First-principles data

As measured, unstrained RuAl (Pm-3m) has a shear modulus of 106 GPa (polycrystal, experimental column of Table 8) and a Young's modulus of 267 GPa. At the PBEsol level, ruthenium aluminide (Pm-3m) (lattice fixed to that of NiAl) shows a DOS within ~0.2 eV of EF of 0.661 states/eV per atom, an isotropic shear modulus μ (Hill approximation) of 163.5 GPa, a Young's modulus (Voigt–Reuss–Hill average) of 425.2 GPa, a c11 of 520.4 GPa, a c12 of 271.2 GPa and a c44 of 196.2 GPa. At the r²SCAN level, WMoIrCoCu4 (Amm2) (-0.5% biaxial strain in the (001) plane) shows a DOS within ~0.2 eV of EF of 0.890 states/eV per atom, an E_strain of 0.669 meV atom⁻¹ and a direction-averaged in-plane stress σip (positive for tension) of -1.459 GPa. According to TPSS, rutile niobium dioxide (P42/mnm) has a DOS within ~0.2 eV of EF of 0.513 states/eV per atom. According to PBEsol, cubic Laves phase LuAl2 (Fd-3m) has a DOS within ~0.2 eV of EF of 0.595 states/eV per atom. At the PBEsol level, Hf3CN2 (Immm) shows a DOS within ~0.2 eV of EF of 0.263 states/eV per atom. At the PBEsol level, AlAg3 (Pm-3m) shows a DOS within ~0.2 eV of EF of 0.303 states/eV per atom and an average band velocity magnitude at EF of 11.79 10⁵ m/s. At the PBE level, TaMoN2 (P63/mmc) (under biaxial strain of +0.75% in the (10-10) plane) shows a DOS within ~0.2 eV of EF of 0.279 states/eV per atom, an E_strain of 2.674 meV atom⁻¹ and a direction-averaged in-plane stress σip (positive for tension) of 5.587 GPa. According to r²SCAN, Cr3Te (Fm-3m) has a DOS within ~0.2 eV of EF of 0.852 states/eV per atom, a spin polarization near the Fermi level of -18.33 % and a largest atomic spin magnetic moment of 1.058 Bohr magnetons. At the r²SCAN level, L12 PdAu3 (remark: doubtful) shows a DOS within ~0.2 eV of EF of 0.286 states/eV per atom. At the PBE level, CuInF4 (Cmmm) (remark: doubtful) shows a DOS within ~0.2 eV of EF of 0.251 states/eV per atom and a spin polarization near the Fermi level of -73.40 %. According to r²SCAN, Heusler ZrCu2Al (Fm-3m) has a DOS within ~0.2 eV of EF of 0.296 states/eV per atom and an average band velocity magnitude at EF of 7.590 10⁵ m/s. According to r²SCAN, ZrTi3N4 (Pm-3m) (uniaxially strained by +1% along [001]) has a DOS within ~0.2 eV of EF of 0.411 states/eV per atom. At the r2SCAN+D3(BJ) level, CuMg (Pm-3m) (shear strain of +2.25% between the [001] and [110] directions) shows a DOS within ~0.2 eV of EF of 0.273 states/eV per atom, an average band velocity magnitude at EF of 12.10 10⁵ m/s, an E_strain of 1.514 meV atom⁻¹ and a shearing stress (τ) of 1.508 GPa. At the LAK level, Ca2CdGe (Fmmm) (uniaxially strained by +2% along [001]) shows a DOS within ~0.2 eV of EF of 0.298 states/eV per atom. At the r2SCAN+rVV10 level, La2Ag4PbGa (R-3m) shows a DOS within ~0.2 eV of EF of 0.255 states/eV per atom. According to PBE, PbHCl (P63/mmc) (remark: doubtful) has a DOS within ~0.2 eV of EF of 0.085 states/eV per atom.